Simulation summary

* thallium lead triiodide [Cmcm]: RPBE lattice constant a 4.846 Å, lattice constant b 16.371 Å, lattice constant c 12.392 Å [observed: a = 4.625, b = 14.885, c = 11.857 Å (diffraction, on the paper's own axes)]
* KF [Fm-3m]: vdW-DF3-opt2 longitudinal speed of sound 4.80 km/s, transverse speed of sound 2.70 km/s, Debye temperature 330 K [observed: longitudinal speed of sound = 4.63 km/s (rock salt, polycrystal), transverse speed of sound = 2.587 km/s (298 K), Debye temperature = 321.4 K (rock salt, single crystal, 298 K, from elastic constants, Hill average of room-temperature elastic constants, ultrasonic pulse)]